Simulation summary

rev-vdW-DF2 predicts that Pt3ZrTeSe7 (P3m1) (+3% uniaxial strain along [11-20]) has a calculated band gap of 0.00 eV.
GW (G₀W₀@r2SCAN) predicts that cubic potassium hexabromotellurate (Fm-3m, no. 225) (-2% uniaxial strain parallel to [001]) has a calculated band gap of 3.40 eV. As measured, unstrained K2TeBr6 (P21/c) has an optical gap of 2.17 eV (optical).
HSE06 gives LaSH (P-6m2, no. 187) (external pressure of 12 GPa) a calculated band gap of 2.78 eV.
HSE06 gives B11 TiAu (P4/nmm) (+0.8% uniaxial strain along [001]) a calculated band gap of 0.00 eV.
MN12-SX gives chromium diarsenide (Pnn2, no. 34) (external pressure of 10 GPa) (remark: doubtful: the gap is so narrow that the bands may be crossed or inverted) a calculated band gap of 0.08 eV.
PBEsol predicts that MgMnSe2 (P-4m2, no. 115) (+2% biaxial strain parallel to (001), zero out-of-plane strain) has a calculated band gap of 0.92 eV.
GW (G₀W₀@r2SCAN) predicts that cyclododecasulfur (sulphur) has a calculated band gap of 3.67 eV. Experiment gives S (Fddd) a band gap of 2.5 eV.
PBEsol gives ScCu2O4 (I41/a) a calculated band gap of 0.00 eV.
LDA gives NiPd2Co (I4/mmm, no. 139) a calculated band gap of 0.00 eV.
PBEsol+DMFT gives CoZrF6 (I4/m) a calculated band gap of 3.94 eV.
QSGW gives 3R delafossite YCuO2 (-1.2% isotropic strain within the (10-10) plane) a calculated band gap of 5.21 eV. As measured, unstrained YCuO2 (phase not stated) has an optical gap of 3.5 eV.
DD-RSH-CAM predicts that PbLa2ZrO6 (R32, no. 155) has a calculated band gap of 3.47 eV.
HSE06 gives InCuTiCl6 (P312, no. 149) a calculated band gap of 0.96 eV.
r2SCAN predicts that NiAu5 (C2/m) has a calculated band gap of 0.00 eV.
DD-r2SCANH gives InAl5As4P2 (P3m1, no. 156) a calculated band gap of 2.37 eV.
r2SCAN predicts that Hf2MoSiC4 (P3m1) (P3m1 order with 20% unlike pairs) has a calculated band gap of 0.00 eV.
HSE06 predicts that YAuOS (Cmme, no. 67) (-1% isotropic strain within the (001) plane) has a calculated band gap of 1.13 eV.
GFN1-xTB (tight binding) gives ZrS3 (P21/m) (-2.25% uniaxial strain along [001], other dimensions held) (remark: doubtful: it relaxed to a cell whose proportions differ from the given one's by over 8%) a calculated band gap of 1.01 eV. When unstrained ZrS3 (P21/m) is measured, the band gap is 1.91 eV.
PBEsol predicts that B2 RhIn (+0.5% isotropic strain within the (110) plane) has a calculated band gap of 0.00 eV.
HSE06 gives RbVS2O8 (C2/m, no. 12) (in the unit cell of KVS2O8) a calculated band gap of 2.81 eV.
HSE06 gives HgSnAs2 (Pmn21, no. 31) a calculated band gap of 0.00 eV.
HSE06+D3(BJ) predicts that C26H17F2NO4 (P-1, no. 2) (external pressure of 6 GPa) (remark: doubtful: the cell isn't fully relaxed) has a calculated band gap of 3.53 eV.
PBEsol gives Pd6Cd (R-3, no. 148) a calculated band gap of 0.00 eV.
HSE06 gives LuInSe2 (R3m) a calculated band gap of 1.05 eV.